DFT results

Crystal & Symmetry & System & Functional & Remark & Result & expt. \\
\hline
TiCrC2 & R-3m & +1.6% biaxial strain in the (0001) plane & LDA & - & density of states within about 0.2 eV of the Fermi energy 0.562 states/eV per atom; mean carrier speed at the Fermi energy 2.654 10⁵ m/s & - \\
W2MoTiSi5 & Cm & - & rev-vdW-DF2 & doubtful: the average over energy may be far from the value at the Fermi level itself, and can even change the other way & density of states within about 0.2 eV of the Fermi energy 0.156 states/eV per atom & - \\
Ga$_2$S$_2$Se & P-3m1 & under 1 GPa & RPBE+D3 & - & density of states within about 0.2 eV of the Fermi energy 0.408 states/eV per atom & - \\
C$_4$Mo$_3$Ti & C2/m & (001) biaxial strain, ε = -1% & PBE & - & density of states within about 0.2 eV of the Fermi energy 0.443 states/eV per atom & - \\
PbS$_2$Te$_2$W & P3m1 & - & PBE & - & density of states within about 0.2 eV of the Fermi energy 0.572 states/eV per atom & - \\
BaO$_2$SSn & P4/mmm & - & PBE & doubtful & density of states within about 0.2 eV of the Fermi energy 0.094 states/eV per atom & - \\
tetragonal BCr & - & uniaxial [100] strain of -1.5% & PBE & - & density of states within about 0.2 eV of the Fermi energy 0.507 states/eV per atom & - \\
CoCu & P6$_3$/mmc & - & rSCAN & - & density of states within about 0.2 eV of the Fermi energy 0.536 states/eV per atom; mean carrier speed at the Fermi energy 5.029 10⁵ m/s; spin polarisation near the Fermi level -47.96 %; max. atomic spin moment m$_s$ 1.873 μ_B & - \\
Pt2Ir2GeSi3 & Pm & - & PBE & - & density of states within about 0.2 eV of the Fermi energy 0.152 states/eV per atom & - \\
Rh2Ni & P-3m1 & - & WC & - & density of states within about 0.2 eV of the Fermi energy 1.620 states/eV per atom; mean carrier speed at the Fermi energy 3.430 10⁵ m/s; spin polarisation near the Fermi level -11.59 %; max. atomic spin moment m$_s$ 0.359 μ_B & - \\
L12 Fe$_3$Pt & - & - & LDA (VWN) & - & density of states within about 0.2 eV of the Fermi energy 1.364 states/eV per atom; spin polarisation near the Fermi level -12.83 %; max. atomic spin moment m$_s$ 2.426 μ_B & ordered moment 2.7 μB (for Fe) \\
BiRbTl$_2$ & Fm-3m & (001) biaxial strain, ε = -0.8% & PW91 & - & density of states within about 0.2 eV of the Fermi energy 0.185 states/eV per atom; mean carrier speed at the Fermi energy 5.710 10⁵ m/s & - \\